DFT results

* SnSbBr in P3m1, no. 156: r2SCAN+rVV10 wavenumber of the lowest-lying optical phonon at the Brillouin zone centre (negative if imaginary) -27.59 1/cm
* GeSb₂Se₄, two-dimensional (2D) nanosheet: r²SCAN (remark: doubtful) E_vac − E_VBM 4.94 eV
* Sn₃HfO₈ in Cmmm, no. 65, 3 GPa: GGA-PBEsol volume per atom 10.8 Å3/atom
* Sc₃YLa₂O₉ in P4/mmm, no. 123: PBE0+D3(BJ) computed band gap E_g 4.74 eV
* AuNi₃Ge₆ in R3̄m, no. 166: GGA-PBE largest local magnetic moment (spin contribution) 0.000 μ_B
* zinc-blende CuCl in F-43m: GGA-PBE mass per unit volume 4.083 g/cm^3, mean NN distance 2.356 Å, unit cell dimension a 5.441 Å, min. NN distance for Cu 2.356 Å; vs measured: density 4.14 g/cm³ (γ, zincblende), a = 5.416 Å (nantokite)
* FeNi in R-3m: r²SCAN total magnetic moment per atom 1.73 Bohr magnetons per atom; vs measured: FeNi (alloy, Fm-3m): saturation moment per atom 1.64 μB (magnetic induction)
* AlGa₃P₄ in P3m1, no. 156: HSE06@PBE computed band gap E_g 2.17 eV
* AlGaO₃ in R3, no. 146: GGA-PBE electron effective mass 0.32 m_0
* Al₅Ta in P6₃22, no. 182: LDA (remark: doubtful) density of electronic states g(E) within roughly 0.4 eV on either side of the Fermi level 0.477 states/eV per atom
* lonsdaleite-type Sn: r²SCAN wavenumber of the lowest-lying optical phonon at the Brillouin zone centre (negative if imaginary) 31.55 1/cm
* Ni₄ZrHfCo₄ in Cmmm, no. 65, at the lattice parameters of Co₄HfZrSi₄: GGA-PBE density of electronic states g(E) within roughly 0.2 eV on either side of the Fermi level 1.028 states/eV per atom, spin polarization near the Fermi level -54.21 %, largest local magnetic moment (spin contribution) 1.336 μ_B
* GaAlInAs₃ in Cm, no. 8: PET-MAD-S 1.6 (machine-learned potential) B_0 63 GPa
* GaInBAs₃ in P3m1, no. 156: SevenNet-0 (machine-learned potential) heat of formation 0.05 eV atom⁻¹
* B₂CO in P3m1, no. 156: MACE-MPA-0 (machine-learned potential) (remark: doubtful: it includes the strain energy of another functional's geometry) heat of formation -0.79 eV atom⁻¹
* LuYLa₂O₆ in P2₁/c, no. 14, ε_biax = +3% in the (001) plane: GGA-PBE half-trace of the in-plane stress tensor (compression negative) 6.535 GPa